DFT results

At the PBE level, tetragonal Ta2Te (P4/nmm) shows a formation energy per atom of -0.2 eV per atom.

At the r²SCAN+U level, Fe2GaMoO6 (R3) shows a ΔE vs. competing phases of 40 meV per atom.

According to r2SCAN, hexagonal GdNi3B2 (P6/mmm) has a formation energy per atom of -0.4 eV per atom.

According to HSE06, BaBi2O6 (P-31m) has a theoretical smallest direct gap of 2.65 eV. In experiments on it, the band gap is 2.6 eV (powder, 295 K, diffuse reflectance).

At the r2SCAN level, Rb3Au8Sn6 (C2/m) shows a theoretical band-gap energy of 0.0 eV.

At the r²SCAN+rVV10 level, tetragonal CoMnMoO6 (P-421m) shows a ρ_calc of 5.63 g/cm^3, a ΔE vs. competing phases of 49 meV per atom, an energy of cohesion of 5.40 eV per atom and a density of states at the Fermi energy of 0.13 per eV per atom.

At the r²SCAN+rVV10 level, orthorhombic Ni(NH3)2I2 (Imm2) shows a formation energy per atom of -0.4 eV per atom. Measurements on Ni(NH3)2I2 (phase not stated) find a formation enthalpy of -350 kJ/mol (single crystal).

At the r²SCAN+U level, tetragonal Rb2MnPtF6 (I4/mmm) shows a largest local moment of 4.07 μB, a saturation magnetic polarisation Js of 0.00 T and an E(lowest non-FM order) − E(FM) of -9 meV per magnetic atom.

At the HSE06 level, CaBe2Sb2 (P-3m1) shows a theoretical band-gap energy of 0.8 eV.

At the r²SCAN+rVV10 level, rhombohedral Li3TeS3Cl (R3m) shows a V/N of 22 Å³/atom.

According to r²SCAN+rVV10, monoclinic Li3Cr2TcO6 (C2/m) has a V/N of 9 Å³/atom.

According to PBE, rhombohedral CaLa3Mn3I (R-3m) has a V/N of 27 Å³/atom.